| formula | symmetry | case | method | cell volume per atom [Å3/atom] | experimental value |
|---|---|---|---|---|---|
| BeAg2IBr3 | Cm | - | PET-OMAD-S (machine-learned potential) | 29.7 | - |
| Pb4CdS5 | R-3m | - | HSE | 25.2 | - |
| RbScTe2 | P63/mmc | - | PET-OMAD-S (machine-learned potential) | 32.8 | - |
| Ti4CuAgAl6 | C2/m | - | GGA-PBEsol | 15.3 | - |
| Cs4ZnAs2 | R-3m | - | r²SCAN | 45.9 | - |
| ScMgLa2 | Pmm2 | - | LDA | 27.0 | - |
| PbO2 | C2/m | P = 6 GPa | GGA-PBEsol | 12.7 | PbO2 (P42/mnm) at ambient pressure: volume 13.88 Å³/atom (diffraction) |
| 1T-PtSe2 | P-3m1 | - | LDA | 20.1 | volume 20.18 Å³/atom (diffraction) |
| CaScZn4 | Pmmm | ε_biax = +2% in the (001) plane | vdW-DF2 | 21.2 | - |
| Y3NiAg2 | C2/m | - | r2SCAN+rVV10 | 22.0 | - |
| In3Al2P5 | I-4m2 | -2% biaxial strain in the (001) plane | r²SCAN | 23.1 | - |
| CsBrF2 | Pnnm | ε_biax = +1% in the (010) plane | GGA-PBEsol | 27.6 | - |
| K3PbSe3 | C2/m | - | PET-MAD-S 1.6 (machine-learned potential) | 35.7 | - |
| TiSiC2 | R3m | - | WC | 11.6 | - |
| LaCo2Ge2 | I4/mmm | - | MACE-MPA-0 (machine-learned potential) | 17.2 | - |
| MgY3C | Pm-3m | under uniaxial strain of +1% in the [110] direction | HSE | 25.0 | - |